rhombohedral InSe was studied in rev-vdW-DF2, where its volume equals 29.8 Å³ per atom.

Within LDA, SbTeI (C2/m) is found to have a heat of formation of -0.21 eV per atom. Experiment gives SbTeI (C2/m) a formation enthalpy of -55.9 kJ/mol (at 298 K, by electromotive force measurements).

CsGeB3O7 (Pna21) (on the r2SCAN structure) was studied in B3LYP, where its theoretical band gap E$_{g}$ equals 6.97 eV. As measured, it has a band gap of 5.76 eV.

Pr3Ga3Ge2O10S3 (P-62c) was studied in PBE0, where its volume equals 15.6 Å³ per atom.

LiF (Fm-3m) was studied in optB88-vdW, where its volume equals 8.2 Å³ per atom. When LiF (Fm-3m) is measured, the volume is 8.17 Å³/atom (diffraction).

KYbW$_{2}$O$_{8}$ (C2/c) was studied in MS2, where its local spin moment on Yb equals 0.95 μB.

Within MS2, Mn$_{3}$Si (Fm-3m) is found to have a local spin moment on Mn of 1.02 μB. Experiment gives it an ordered moment of 1.72 μB (DO3, for Mn, B site).

Within SCAN, alpha-Bi$_{2}$Te$_{3}$ (remark: without LO-TO splitting) is found to have an ω$_{max}$(Γ) of 140 1/cm. Experimentally, it has a highest zone-centre phonon of 134 cm⁻¹ (tetradymite, Raman spectroscopy).

EuZn2P2 (P-3m1) was studied in r2SCAN, where its P-wave velocity equals 4.80 km/s, its transverse sound speed c$_{T}$ equals 2.84 km/s and its T$_{Debye}$ equals 345 K.

fcc Ni was studied in r2SCAN, where its elastic constant C$_{33}$ equals 311 GPa, its elastic constant C$_{44}$ equals 147 GPa and its elastic constant C$_{66}$ equals 147 GPa. As measured, it has a C44 of 124.7 GPa (single crystal, 293 K, adiabatic).

Lu$_{5}$Si$_{3}$ (P6$_{3}$/mcm) was studied in r²SCAN+rVV10, where its energy required to separate the solid into free neutral atoms equals 5.46 eV per atom.

Within BLYP, cubic perovskite CsCaCl$_{3}$ (Pm-3m) is found to have an a-axis length of 5.550 Å. Experimentally, it has a = 5.396 Å (perovskite).

Within r2SCAN, C49 ZrSi$_{2}$ is found to have a volume of 16.8 Å³ per atom. In experiments on ZrSi2 (Cmcm), the volume is 16.71 Å³/atom (diffraction).

U$_{3}$Si (I4/mcm) was studied in optB88-vdW, where its local spin moment on U equals 0.00 μB.

L12-ordered CrPt$_{3}$ was studied in LAK, where its heat of formation equals -0.29 eV per atom.

rock-salt LiBr (Fm-3m) (on the r2SCAN structure) was studied in r²SCAN0, where its theoretical band gap E$_{g}$ equals 7.43 eV. Measurements on it find a band gap of 7.6 eV (rock salt, mostly low-temperature values).

beta-PdH was studied in BEEF-vdW, where its isotropic modulus of rigidity equals 36.0 GPa, its E (polycrystalline average) equals 100 GPa, its polycrystalline Poisson's ratio ν equals 0.394, its elastic constant C$_{11}$ equals 180 GPa, its elastic constant C$_{12}$ equals 147 GPa and its elastic constant C$_{13}$ equals 147 GPa.

chalcopyrite CdGeP2 (I-42d) was studied in HSEsol, where its volume equals 21.9 Å³ per atom. Experimentally, it has a volume of 22.15 Å³/atom (diffraction).

Within LDA, Sn2Ta2O7 (Fd-3m) is found to have a theoretical direct gap E$_{g}$^dir of 1.59 eV.

CsSmCdSe$_{3}$ (Cmcm) (at the r2SCAN+rVV10 geometry) was studied in G0W0 from r²SCAN (remark: 4f levels left out), where its theoretical band gap E$_{g}$ equals 3.63 eV. In experiments on CsSmCdSe3 (Cmcm), the band gap is 2.45 eV (single crystal, (001) face).

antiperovskite MgNi$_{3}$C was studied in LAK, where its heat of formation equals 0.00 eV per atom.

Within r2SCAN, MgZn2-type ScOs$_{2}$ is found to have a net magnetization of 0.00 μ_B/atom.

NbRh3 (Pm-3m) was studied in PBEsol, where its heat of formation equals -0.55 eV per atom.

carlinite (Tl$_{2}$S) was studied in r²SCAN0, where its theoretical direct gap E$_{g}$^dir equals 2.38 eV. In experiments on it, the band gap is 1.12 eV (anti-CdI2-type superstructure, optical absorption).

Within SCAN, Nb$_{3}$Se$_{5}$Cl$_{7}$ (P2$_{1}$/m) is found to have a volume of 26.4 Å³ per atom. When it is measured, the volume is 24.81 Å³/atom (diffraction).

Bi2I4O13 (P212121) was studied in r²SCAN+D4, where its heat of formation equals -0.66 eV per atom.

Within LAK, rock-salt GdN is found to have a net magnetization of 3.50 μ_B/atom. When it is measured, the saturation moment per atom is 3.5 μB.

FeTe$_{2}$O$_{5}$Br (P2$_{1}$/c) was studied in PBE+U, where its volume equals 17.8 Å³ per atom. Experiment gives FeTe2O5Br (P21/c) a volume of 16.67 Å³/atom (291 K, diffraction).

rock-salt NaF (Fm-3m) was studied in optB86b-vdW, where its P-wave velocity equals 5.75 km/s, its transverse sound speed c$_{T}$ equals 3.44 km/s and its T$_{Debye}$ equals 485 K. When it is measured, the longitudinal speed of sound is 5.66 km/s (rock salt, polycrystal), the transverse speed of sound is 3.33 km/s (isotropic speed) and the Debye temperature is 492 K (from elastic constants at 4.2 K).

Within BEEF-vdW, NbBr5 (P-1) is found to have a heat of formation of -0.90 eV per atom. When NbBr5 (phase not stated) is measured, the formation enthalpy is -556.5 kJ/mol (298 K).

Within B3LYP, rhombohedral Sb2Te3 (R-3m) (remark: it relaxed far from the starting structure) is found to have a volume of 48.5 Å³ per atom. As measured, it has a volume of 31.97 Å³/atom (302 K, diffraction).

C15 LaRh$_{2}$ was studied in vdW-DF3-opt2, where its net magnetization equals 0.00 μ_B/atom.